First-principles data

Task: estimate the PBE result for La2Ag4CaCd in P4/mmm (remark: without LO-TO splitting).
Answer: highest Γ-point phonon frequency 167 1/cm

Task: estimate the PBEsol result for LaBiAl2O6 in I-42m (remark: without LO-TO splitting).
Answer: highest Γ-point phonon frequency 741 1/cm

Q: What does PBE+D3(BJ) give for 1T-HfSe2 in P-3m1 (remark: without LO-TO splitting)?
A: The highest Γ-point phonon frequency is 218 1/cm.

Task: estimate the MACE-MPA-0 (machine-learned potential) result for SnCSi6 in P-42m (remark: without LO-TO splitting).
Answer: highest Γ-point phonon frequency 464 1/cm

Task: estimate the GFN1-xTB (tight binding) result for Al4P2AsSb in Pmm2 (under uniaxial strain of +3% in the [001] direction, other dimensions fixed) (remark: without LO-TO splitting).
Answer: highest Γ-point phonon frequency 386 1/cm

Task: estimate the PBE result for lonsdaleite (C) (remark: without LO-TO splitting).
Answer: highest Γ-point phonon frequency 1307 1/cm
Measurements on C (diamond, Fd-3m) find a highest zone-centre phonon of 1331 cm⁻¹ (Raman).

Q: What does PBE give for B2 TiCo in Pm-3m (remark: without LO-TO splitting)?
A: The highest Γ-point phonon frequency is 229 1/cm.

Q: What does SevenNet-l3i5 (machine-learned potential) give for InAlO3 in R3 (remark: without LO-TO splitting)?
A: The highest Γ-point phonon frequency is 643 1/cm.

Q: What does PET-MAD-S 1.6 (machine-learned potential) give for cubic perovskite BaMoO3 in Pm-3m (at 6 GPa) (remark: without LO-TO splitting)?
A: The highest Γ-point phonon frequency is 569 1/cm.

Q: What does PBE give for InGaAsP in Pmm2 (remark: without LO-TO splitting)?
A: The highest Γ-point phonon frequency is 306 1/cm.

Q: What does GFN1-xTB (tight binding) give for In3P2As in P3m1 (remark: without LO-TO splitting)?
A: The highest Γ-point phonon frequency is 337 1/cm.

Task: estimate the PET-OMat-S (machine-learned potential) result for Ni3Pd3Sn2 in Pmm2 (remark: without LO-TO splitting).
Answer: highest Γ-point phonon frequency 222 1/cm

Q: What does MACE-MPA-0 (machine-learned potential) give for EuGe2-type BaSi2 (sheared by +4.5% between the [11-20] and [0001] axes) (remark: without LO-TO splitting)?
A: The highest Γ-point phonon frequency is 354 1/cm.
In experiments on BaSi2 (orthorhombic, Pnma), the highest zone-centre phonon is 486 cm⁻¹ (film, Raman microscopy).

Q: What does PET-OMat-S (machine-learned potential) give for Sr3Ir2S7 in C2/m (remark: without LO-TO splitting)?
A: The highest Γ-point phonon frequency is 377 1/cm.

Q: What does PBE+D3(BJ) give for Ga2TeSe in R3m (remark: without LO-TO splitting)?
A: The highest Γ-point phonon frequency is 293 1/cm.

Q: What does MACE-MPA-0 (machine-learned potential) give for HfNbN2 in Pmmn (remark: without LO-TO splitting)?
A: The highest Γ-point phonon frequency is 612 1/cm.

Task: estimate the PET-OMAD-S+D3(BJ) (machine-learned potential) result for cristobalite-type BAsO4 (remark: without LO-TO splitting).
Answer: highest Γ-point phonon frequency 921 1/cm

Q: What does EAM (force field) give for Fe2PtNi2 in R-3m (remark: without LO-TO splitting)?
A: The highest Γ-point phonon frequency is 292 1/cm.

Q: What does PBE give for antifluorite Mg2Sn in Fm-3m (at 3 GPa) (remark: without LO-TO splitting)?
A: The highest Γ-point phonon frequency is 229 1/cm.
Experimentally, Mg2Sn (antifluorite, Fm-3m) at ambient pressure has a highest zone-centre phonon of 221 cm⁻¹ (ceramic, 300 K, Raman spectroscopy).

Q: What does optB88-vdW give for SiSn in P6_3mc (under biaxial strain of +0.5% in the (0001) plane) (remark: without LO-TO splitting)?
A: The highest Γ-point phonon frequency is 336 1/cm.

Task: estimate the PET-OMat-S (machine-learned potential) result for a nanosheet of TaSe2 (both in-plane lattice constants changed by +2%) (remark: without LO-TO splitting).
Answer: highest Γ-point phonon frequency 236 1/cm

Q: What does PBEsol give for Sn2GeSiO8 in Cmmm (remark: without LO-TO splitting)?
A: The highest Γ-point phonon frequency is 801 1/cm.

Task: estimate the PBE+D3(BJ) result for zinc blende InN (under biaxial strain of -1% in the (001) plane) (remark: without LO-TO splitting).
Answer: highest Γ-point phonon frequency 462 1/cm
In experiments on InN (F-43m), the highest zone-centre phonon is 457 cm⁻¹ (film, Raman scattering).

Task: estimate the PET-OMat-S (machine-learned potential) result for AlCu in R-3m (+1.2% uniaxial strain along [0001]) (remark: without LO-TO splitting).
Answer: highest Γ-point phonon frequency 280 1/cm